LaY$_2$In (#123) by DFT-r2SCAN (remark: without LO-TO splitting) -> maximum zone-center phonon frequency (no LO-TO splitting) 139 cm^-1
Cr3Si-type Nb$_3$Rh by HSEsol -> calculated E$_g$ 0.0 eV; vs measured: band gap = 0 eV (a metal, no gap)
WIr (#123) by DFT-r2SCAN -> average volume per atom 15 A^3/atom; vs measured: WIr (Pmma): volume = 14.78 Å³/atom (diffraction)
Co$_2$Al$_2$Si (#164), +2% uniaxial strain along [0001], other dimensions held by vdW-DF3-opt2 -> mean density of states in a window of roughly ±0.2 eV centred on E$_F$ 0.607 states/eV per atom, ΔE vs. the undeformed cell 4.167 meV/atom, σ (uniaxial, tension positive) 5.391 GPa
RbBrF$_2$ (#194) by HISS -> average volume per atom 27 A^3/atom
V2Ni3 (I4/mmm) by DFT-r2SCAN -> ΔE$_f$ -0.2 eV/atom
CaHg (Cmcm) by r2SCAN+SOC -> mean density of states in a window of roughly ±0.2 eV centred on E$_F$ 0.725 states/eV per atom, average band velocity magnitude at E$_F$ 3.623 10⁵ m/s
La2YSn (P4/mmm) by DFT-r2SCAN -> average volume per atom 31 A^3/atom
AgCuAl$_4$ (#124) by DFT-r2SCAN -> bulk modulus K 102 GPa
AgPbTeF (P4/nmm), at 6 GPa by r2SCANh -> calculated E$_g$ 1.5 eV
Hg$_3$Al$_3$S$_3$IBr$_2$ (#157) by DFT-r2SCAN -> m$_h$* (harmonic average over directions) 0.496 m_0, G$_{VRH}$ 9.92 GPa, E$_{VRH}$ 25.17 GPa, highest phonon frequency at q = 0 for the cell used in the calculation 493.8 cm^-1, Poisson's ratio (Voigt–Reuss–Hill average) 0.269
Cs$_6$OTe$_2$ (#225) by DD-r2SCANH -> calculated E$_g$ 3.3 eV
C15 NbCr2 (Fd-3m), +1.6% uniaxial strain along [001] by DFT-HSE06 -> mean density of states in a window of roughly ±0.2 eV centred on E$_F$ 0.578 states/eV per atom, ΔE vs. the undeformed cell 0.936 meV/atom, σ (uniaxial, tension positive) 1.526 GPa
Rh$_2$ZnGe (#123) by MS-PBEl -> ΔE$_f$ -0.5 eV/atom
ScGaN$_2$ (#26) by DFT-PBEsol (remark: without LO-TO splitting) -> maximum zone-center phonon frequency (no LO-TO splitting) 660 cm^-1
Sc4AsP2Bi (P2/m) by PET-MAD-S 1.6 (machine-learned potential) -> ΔE$_f$ -1.4 eV/atom